Calculations on PtHfTe4 [P2/m] (at 4 GPa) with optB88-vdW yield a computed E_gap of 0.00 eV.

With PBEsol, we obtain for monoclinic HfO2 (under biaxial strain of -1.2% in the (001) plane) a computed E_gap of 3.98 eV. In experiments on unstrained HfO2 (monoclinic, P21/c), the band gap is 5.7 eV.

With PBEsol, we obtain for Ta4BC [P4/nbm] a computed E_gap of 0.00 eV.

With PBE+D4, we obtain for MgCdZn2O4 [Cm] (-2% biaxial strain in the (001) plane) a computed E_gap of 0.73 eV.

Calculations on Ta3NbO10 [Pm] with HSE06@PBE yield a computed E_gap of 3.90 eV.

Calculations on Ba2SrTi3O9 [Amm2] (+2.4% biaxial strain in the (001) plane) with PBEsol yield a computed E_gap of 2.07 eV.

With HSE06@PBE, we obtain for Li8SiGeO8 [Amm2] ([010] axis strained uniaxially by -1.6%) a computed E_gap of 6.55 eV.

Calculations on AlBN2 [R3m] (under biaxial strain of +0.5% in the (0001) plane) with GW (G₀W₀@PBE) yield a computed E_gap of 4.64 eV.

Calculations on wurtzite ZnSe (under biaxial strain of +1.5% in the (0001) plane) with PBEsol yield a computed E_gap of 1.21 eV. Experimentally, unstrained ZnSe (wurtzite, P63mc) has a band gap of 2.8 eV.

Calculations on ordered Ta0.2Nb0.8N [C2/m] (at 15 GPa) with revTPSS yield a computed E_gap of 0.00 eV.

Calculations on TaYO4 [Cmmm] with r2SCAN yield a computed E_gap of 3.18 eV. When TaYO4 (phase not stated) is measured, the optical gap is 5.0 eV (luminescence excitation spectrum).

With PBE, we obtain for Ni2Ge [P63/mmc] (at 20 GPa) a computed E_gap of 0.00 eV.

Calculations on MoHfN2 [P-6] with MS2 yield a computed E_gap of 0.00 eV.

Calculations on MoWS2Se2 [P-3m1] with rSCAN yield a computed E_gap of 0.39 eV. Measurements on MoWS2Se2 (alloy, P63/mmc) find an optical gap of 1.74 eV (nanostructure, UV-Vis absorbance).

Calculations on ordered GaSb0.25As0.75 [P-43m] with PBE (remark: doubtful: so small a gap may close between the k-points) yield a computed E_gap of 0.06 eV. In experiments on GaSb0.25As0.75 (alloy, F-43m), the band gap is 1.08 eV (film, 300 K, photoemission).

Calculations on ordered Sn0.125Si0.875C [P3m1] (under biaxial strain of +2.4% in the (0001) plane) with HSEsol yield a computed E_gap of 1.86 eV.

Calculations on Li2InSb [P4/mmm] (+2.4% biaxial strain in the (001) plane, other dimensions held) with revPBE yield a computed E_gap of 0.00 eV.

Calculations on HgGeSe2 [Pmn21] (-2.4% biaxial strain in the (001) plane) with PBE (remark: doubtful: it relaxed to a cell whose proportions differ from the given one's by over 8%) yield a computed E_gap of 0.70 eV.

Calculations on Sn2Rb2O3 [R-3m] (under biaxial strain of +0.5% in the (0001) plane) with HSE06@PBE yield a computed E_gap of 1.91 eV.

Calculations on GeSi9 [I-4m2] with HSEsol yield a computed E_gap of 1.04 eV.

With HSE06, we obtain for In2AlP3 [I-4m2] a computed E_gap of 1.97 eV.

With LDA (VWN), we obtain for ScCuF4 [R-3m] a computed E_gap of 0.69 eV.

Calculations on TiSiC2 [Cm] (under biaxial strain of -2.4% in the (001) plane) with r2SCAN yield a computed E_gap of 1.28 eV.

Calculations on HfZr3O8 [Pmm2] (+3% biaxial strain in the (010) plane, other dimensions held) with PBE yield a computed E_gap of 4.08 eV.